DFT results

We ran r2SCAN on Ag3Bi2SbSe6 in P-3m1 (fixed Ag3Bi2SbS6 cell) and found that its mean NN distance is 2.767 angstrom and its mean bond length between the Se site and its 6 nearest neighbours is 2.798 angstrom.

When HfWN2 in P-6m2 (+3% (0001) biaxial strain) is calculated with r2SCAN, the calculated electronic band gap is 0.00 eV.

We ran MS2 on GeTiO3 in R-3 (-2% (0001) biaxial strain) and found that its conduction-band effective mass is 1.42 m0.

When MnSbSe2I in C2/m (collinear AFM, moments changing sign from one (001) plane to the next) is calculated with PBE, the total magnetic moment per atom is 0.00 μ_B/atom.

When B6N5P in R3 (-2.4% (0001) biaxial strain) is calculated with PBEsol, the relative change in the (0001) interplanar spacing is 0.414 %.

We ran PBE on CaMn2PAs in P3m1 (at 4 GPa) (remark: doubtful) and found that its DOS within ~0.2 eV of E_F is 0.421 states/eV per atom.

We ran PET-OMat-S+D3(BJ) (machine-learned potential) on TaNb2VO10 in Pm (uniaxially strained by +2.4% along [010], zero transverse strain) and found that its strain energy is 6.967 meV/atom and its uniaxial stress (tension positive) is 6.578 GPa.

We ran r2SCAN on WMoS2Se2 in P-6m2 and found that its conduction-band effective mass is 0.63 m0.

When yttrium monoaluminate (YAlO3) in I4/mcm is calculated with PBEsol, the lowest zone-centre optic mode frequency (negative when imaginary) is -171.0 1/cm and the mean electronic dielectric constant ε_∞ is 4.369. In the lab, YAlO3 (orthorhombic distorted perovskite (Pbnm), Pnma) shows an electronic permittivity of 3.625 (single crystal, along b, 300 K, spectroscopic ellipsometry).

When Sn2ZrTiO6 in R3m is calculated with SCAN (remark: doubtful: it includes the strain energy of another functional's geometry), the heat of formation is -2.61 eV/atom.

When WC-type vanadium(III) nitride in P-6m2 is calculated with GFN1-xTB (tight binding), the cell volume per atom is 7.8 Å3/atom. Experimentally, VN (Fm-3m) has a volume of 8.79 Å³/atom (diffraction).

When Cd2BiCl in R3m is calculated with PBE+D3(BJ) (remark: without LO-TO splitting), the highest-frequency Γ mode without LO–TO splitting is 154 1/cm.

We ran PBE on InGaSb2 in P3m1 (-3% biaxial strain parallel to (0001), zero out-of-plane strain) (remark: without LO-TO splitting) and found that its highest-frequency Γ mode without LO–TO splitting is 208 1/cm.

When Ag3Zn3Ge2 in Pmm2 (+1.6% (001) biaxial strain) is calculated with PET-OMAD-S (machine-learned potential), the cell volume per atom is 16.3 Å3/atom.

When Hf2V2Si3Ge in Pm is calculated with PBEsol, the DOS within ~0.2 eV of E_F is 0.679 states/eV per atom.

We ran PBEsol on cubic aluminium nitride in F-43m (+2% biaxial strain parallel to (111), zero out-of-plane strain) (remark: without LO-TO splitting) and found that its highest-frequency Γ mode without LO–TO splitting is 626 1/cm. In the lab, AlN (F-43m) shows a highest zone-centre phonon of 646 cm⁻¹ (film, infrared spectroscopic ellipsometry).

We ran PBE+D3(BJ) on WMo3S8 in Cm (+1.5% uniaxial deformation along [001]) and found that its lowest zone-centre optic mode frequency (negative when imaginary) is 34.70 1/cm, its mean electronic dielectric constant ε_∞ is 12.88 and its long-wavelength index of refraction (isotropic average) is 3.588.

We ran PET-OMat-S (machine-learned potential) on Nb3CN2 in Immm and found that its isotropic shear modulus μ (Hill approximation) is 144.0 GPa, its VRH Young's modulus is 368.2 GPa, its Poisson's ratio (Hill) is 0.279, its longitudinal wave velocity of the polycrystalline aggregate is 7.742 km s⁻¹, its transverse elastic wave velocity in the polycrystal is 4.288 km s⁻¹ and its Debye temperature derived from elastic moduli is 634.4 K.

We ran PBE0 on yttrium orthochromite (YCrO3) in Pnma (remark: not the ground state) and found that its total magnetic moment per atom is 0.60 μ_B/atom.

We ran PBEsol on Ag3Au3Sn2 in P-6m2 and found that its cell volume per atom is 18.4 Å3/atom.

When elemental sulfur (S) in P3_221 (at 4.5 GPa) is calculated with revPBE+D3, the conduction-band effective mass is 0.79 m0.

When a 2D sheet of InGaSeTe (-1.2% in-plane biaxial strain) is calculated with PBE0@PBE (remark: doubtful), the ionization potential is 5.43 eV.

When siderite (iron(II) carbonate) (collinear AFM, moments changing sign from one (10-10) plane to the next) is calculated with rVV10 (remark: doubtful: it includes the strain energy of another functional's geometry), the E − E_FM (reference started ferromagnetic) is -53.88 meV per Fe atom.

We ran rev-vdW-DF2 on W3MoSe8 in Pmm2 (-1.5% biaxial strain in the (010) plane) and found that its strain energy is 6.796 meV/atom and its mean in-plane normal stress in the tension-positive convention is -3.519 GPa.

When Fe2RhCoAl4 in P4/mmm is calculated with PBE, the heat of formation is -0.56 eV/atom.

When a 2D sheet of Re3Te2Se2Br is calculated with LDA (VWN), the calculated E_g (direct) is 1.016 eV.

We ran LDA on CrCoF2Cl2 in Cmmm and found that its DOS within ~0.2 eV of E_F is 0.748 states/eV per atom, its spin polarization near E_F is 79.22 % and its largest on-site spin moment is 2.941 Bohr magnetons.

When Mo2PSe2 in R-3m is calculated with LDA (remark: doubtful: it includes the strain energy of another functional's geometry), the heat of formation is -0.32 eV/atom.

We ran AM05 on antifluorite dilithium sulfide (-1% (001) biaxial strain) and found that its calculated electronic band gap is 3.29 eV.

We ran PBEsol on InBAl2N4 in Pm and found that its hole conductivity effective mass (directional harmonic mean) is 0.648 m0.

We ran SCAN on PtZnO2 in P4/nmm (-0.75% (001) biaxial strain) (remark: doubtful) and found that its conduction-band effective mass is 0.27 m0.

When PtCu3 in Pm-3m is calculated with MS2, the cell volume per atom is 12.3 Å3/atom.